Computed values

Calculations on LaZnSi in P63/mmc with MACE-MPA-0 (machine-learned potential) yield a G_VRH of 49.82 GPa, a VRH Young's modulus of 120.2 GPa, an elastic constant C11 of 148.5 GPa, an elastic constant C12 of 34.09 GPa, an elastic constant C13 of 37.86 GPa and an elastic constant C33 of 103.8 GPa.

Calculations on rock-salt mercury(II) sulfide in Fm-3m, no. 225 with r²SCAN-L yield a theoretical band-gap energy of 0.00 eV. When HgS (cinnabar (alpha), P3121) is measured, the band gap is 2.1 eV (direct).

Calculations on Ga2Ni9Ge in P-3m1, no. 164 with r²SCAN+rVV10 yield a DOS within ~0.4 eV of EF of 0.621 states/eV per atom, a degree of spin polarisation around EF of -45.26 %, a largest atomic spin magnetic moment of 0.297 μ_B and a mixing energy relative to Ni3Ge and Ni3Ga in the Pm-3m structure of -0.354 meV atom⁻¹.

With r²SCAN-L, we obtain for Ru3AgYb2Si4 in C222, no. 21 a cell volume per atom of 17.1 A^3/atom.

With PBEsol, we obtain for HfSr6O8 in Fm-3m, no. 225 an average electron effective mass of 0.45 m_0.

Calculations on Ni2NbSi2 in I4/mmm, no. 139 with r2SCAN yield a ΔEf of -0.60 eV atom⁻¹.

Calculations on Ga3Ag in P4/mmm, no. 123 with HSEsol+SOC (remark: without LO-TO splitting) yield a highest optical phonon frequency at Γ of 168 cm-1.

Calculations on PdB2O4 in C2/c with SevenNet-l3i5 (machine-learned potential) yield a lowest ω_opt(Γ) (< 0 if imaginary) of 105.0 cm-1.

Calculations on Zr4CO in P2/m, no. 10 with PBEsol yield a DOS within ~0.2 eV of EF of 0.940 states/eV per atom, a G_VRH of 46.70 GPa, a VRH Young's modulus of 126.6 GPa, a polycrystalline Poisson's ratio ν (Hill average) of 0.355, a longitudinal wave speed cL in a polycrystal of 5.570 km/s and a vt (polycrystal) of 2.638 km/s.

Calculations on Rh7Ti in Fm-3m, no. 225 ((001) in-plane biaxial strain of +3%) with vdW-DF3-opt1 yield a cell volume per atom of 14.2 A^3/atom.

With r2SCAN, we obtain for Sr5BaS2Se4 in Cm, no. 8 a ΔEf of -2.40 eV atom⁻¹.

With PBEsol+DMFT, we obtain for Ta5Rh in P4/mmm a largest persistent d-electron local moment in the paramagnet of 0.036 μ_B, a largest instantaneous d-shell magnetic moment of 1.256 μ_B and a quasiparticle mass enhancement 1/Z of 1.013.

Calculations on Ga3PdSr in I4mm, no. 107 with PET-OMat-S (machine-learned potential) yield a ΔEf of -0.59 eV atom⁻¹.

With PBEsol, we obtain for PtNiSi4 in P4/mmm, no. 123 a bulk modulus B of 156 GPa.

With r2SCAN, we obtain for Li2S in Pnma a lowest ω_opt(Γ) (< 0 if imaginary) of 81.95 cm-1, a mean electronic dielectric constant ε∞ of 4.090 and an orientationally averaged refractive index in the long-wavelength limit of 2.022.

Calculations on RbIBr2 in R-3m (on the lattice of KIBr2) with rSCAN yield a theoretical minimum direct band gap of 2.298 eV.

With LAK, we obtain for Pt3V in Pm-3m, no. 221 (-2% [111] uniaxial strain) (remark: doubtful) a ⟨vF⟩ of 3.161 10⁵ m/s.

Calculations on AlIrFeTa in F-43m, no. 216 with PBEsol yield a theoretical band-gap energy of 0.00 eV.

Calculations on rock-salt indium mononitride ((110) in-plane biaxial strain of -0.8%) with PBEsol (remark: without LO-TO splitting) yield a highest optical phonon frequency at Γ of 301 cm-1. When InN (F-43m) is measured, the highest zone-centre phonon is 457 cm⁻¹ (film, Raman scattering).

With HSE06, we obtain for La4Ru4Si3Ge in I4mm (at 1.5 GPa) a DOS within ~0.4 eV of EF of 0.550 states/eV per atom.

Calculations on SrCoZn6 in P4/mmm with r²SCAN+rVV10 yield a net magnetic moment μ of 0.18 μ_B/atom.

Calculations on W3Zn2CdIn6 in Fmmm with PBEsol yield a DOS within ~0.4 eV of EF of 0.296 states/eV per atom, a G_VRH of 73.65 GPa, a VRH Young's modulus of 186.2 GPa, a polycrystalline Poisson's ratio ν (Hill average) of 0.264, a longitudinal wave speed cL in a polycrystal of 4.497 km/s and a vt (polycrystal) of 2.546 km/s.

With PET-OMat-S (machine-learned potential), we obtain for Fe6Co4NiPd in C2/m a Debye temperature derived from elastic moduli of 360.7 K.

With rVV10, we obtain for VKOBr3Cl in P1, no. 1 a lowest ω_opt(Γ) (< 0 if imaginary) of 62.08 cm-1.